crystal; space group; system; theory; remark; ω_max(Γ) [cm^-1]; experimental value
NiCoO2; R-3m, no. 166; -; CHGNet 0.3.0 (machine-learned potential); without LO-TO splitting; 546; -
monoclinic wolframite-type CuWO4; P2/c; -; DFT-PBEsol; "not the ground state; without LO-TO splitting"; 866; CuWO4 (P-1): highest zone-centre phonon = 906 cm⁻¹ (single crystal, Raman scattering)
YNi2Ga; R-3m, no. 166; -; DFT-PBEsol; without LO-TO splitting; 265; -
CdSnGeZnSe4; Pm; -; DFT-PBEsol; without LO-TO splitting; 230; -
Ti3Te2; I4/mmm, no. 139; -; HSE06+D3(BJ); without LO-TO splitting; 320; -
MoNi5; Cmmm, no. 65; -; EAM (force field); without LO-TO splitting; 310; -
Mg2Cd2ZnSe5; Imm2, no. 44; -; DFT (r2SCAN); without LO-TO splitting; 299; -
HgGa4Sb4Te; R3m, no. 160; +2% axial strain along [11-20] at fixed cross-section; DFT-PBEsol; without LO-TO splitting; 211; -
Sr3In2SnGe; Imm2; -; hybrid DFT (HSE06); without LO-TO splitting; 194; -
Ni6Ga4AlIn; I4/mmm, no. 139; -; DFT-PBEsol; without LO-TO splitting; 267; -
Li6S2Se; I4/mmm; -; PBEsol+U; without LO-TO splitting; 478; -
CuAl2Se3I; Cm, no. 8; P = 2 GPa; DFT-PBEsol; without LO-TO splitting; 393; -
LaNiGe2; R-3m, no. 166; -; DFT (r2SCAN); without LO-TO splitting; 226; -
ZrNi6Al; P4/mmm; at 8 GPa; hybrid DFT (HSE06); without LO-TO splitting; 349; -
NiAuCu2; R3m, no. 160; -; DFT (r2SCAN); without LO-TO splitting; 263; -
LaNiBi2; P4/nmm, no. 129; at the lattice parameters of LaPdBi2; DFT (r2SCAN); without LO-TO splitting; 144; -
Cu2MgSiSe2Te2; C2, no. 5; -; PET-OMat-S (machine-learned potential); without LO-TO splitting; 369; -
LiInSeS; I212121, no. 24; -; SevenNet-l3i5 (machine-learned potential); without LO-TO splitting; 341; -
Sc2GeSe4; R-3m, no. 166; -; rVV10; without LO-TO splitting; 264; -
RaSrSe2; R-3m, no. 166; -; DFT-PBEsol; without LO-TO splitting; 141; -
CrCoPd2; P4/mmm, no. 123; -; hybrid DFT (HSE06); "doubtful: it relaxed to a cell whose proportions differ from the given one's by over 8%; without LO-TO splitting"; 237; -
HfAsP; P4/nmm; -; DFT (r2SCAN); without LO-TO splitting; 332; -
Mg3GaN3; P4/mmm; -; SevenNet-0 (machine-learned potential); without LO-TO splitting; 715; -
ordered Ga0.125Al0.875N; Cmmm, no. 65; under biaxial strain of +2% in the (001) plane; DFT (r2SCAN); without LO-TO splitting; 758; -
Ta2PdSi2; Immm, no. 71; at the lattice parameters of Zr2PdSi2; hybrid DFT (HSE06); without LO-TO splitting; 433; -
ScTiP2; R-3m, no. 166; P = 10 GPa; hybrid DFT (HSE06); without LO-TO splitting; 425; -
Hg2Mg3S3Te2; R3m, no. 160; -; DFT (r2SCAN); without LO-TO splitting; 370; -
NaAsF6; R-3; -; WC; without LO-TO splitting; 656; -
montroydite (HgO); Pnma, no. 62; under biaxial strain of +2% in the (001) plane; r²SCAN+D3(BJ); without LO-TO splitting; 600; -
TaSb4; C2/c; on the lattice of VSb4; PET-OMat-S (machine-learned potential); without LO-TO splitting; 211; -
ScTiCu4In2; P4/mmm, no. 123; -; hybrid DFT (HSE06); without LO-TO splitting; 248; -
Co2Ni3Ag; P4/mmm; +1.5% biaxial strain in the (001) plane, other dimensions held; SevenNet-0 (machine-learned potential); without LO-TO splitting; 251; -